First-principles data

When Au1 H1 Se1 (#2) is calculated with rVV10 (remark: doubtful: it relaxed to a cell whose proportions differ from the given one's by over 8%), the bulk modulus is 22 GPa.
We ran PET-OMAD-S (machine-learned potential) on Ba2HgGe (Fm-3m) (on the lattice of Sr2HgGe) and found that its lowest optical phonon at the zone centre (negative if imaginary) is 66.80 cm⁻¹.
We ran r2SCAN+rVV10 on hexagonal Mn3Ge (+1.6% isotropic strain within the (0001) plane) and found that its net magnetic moment is 2.7 μB/atom. In experiments on unstrained Mn3Ge (D0_22, I4/mmm), the saturation moment per atom is 0.23 μB (298 K, composition Mn3.4Ge).
When Sc2RuIr (P4/mmm) is calculated with r2SCAN, the Drude plasma energy (mean over directions) is 6.274 eV, the Drude plasma energy (in the basal plane) is 6.192 eV, the Drude plasma energy (along c) is 6.433 eV, the resistivity times mean free path, ρλ (mean over directions) is 9.892 10⁻¹⁶ Ω m², the resistivity times mean free path, ρλ (in the basal plane) is 9.856 10⁻¹⁶ Ω m² and the resistivity times mean free path, ρλ (along c) is 9.964 10⁻¹⁶ Ω m².
When C1 Zr5 (#166) is calculated with PBEsol, the bulk modulus is 108 GPa.
We ran HSE06 on γ-TaNO (+2.4% isotropic strain within the (100) plane) and found that its theoretical band gap is 3.0 eV. Experiment gives unstrained TaNO (C2/m) a band gap of 2.03 eV (powder, optical).
We ran rVV10 on Rh2 Ti1 (#65) (remark: doubtful: it includes the strain energy of another functional's geometry) and found that its formation energy is -0.6 eV/atom.
We ran HSE06 on manganese aluminum (MnAl) (#221) (+2% isotropic strain within the (111) plane) and found that its theoretical band gap is 0.0 eV.
When Sr2AgAl (Fm-3m) is calculated with LDA, the bulk modulus is 37 GPa.
We ran WC on La2 Mg1 O6 Ti1 (#12) (remark: doubtful: it includes the strain energy of another functional's geometry) and found that its formation energy is -3.4 eV/atom.
When Al2 O6 Sn1 Sr1 (#146) is calculated with mBJ (remark: doubtful), the hole mass (harmonic mean over directions) is 3.772 m_e.
When titanium orthosilicate (TiSiO4) (#65) (shear strain of +1.5% between the [010] and [001] directions) is calculated with PBEsol, the theoretical smallest direct gap is 1.044 eV.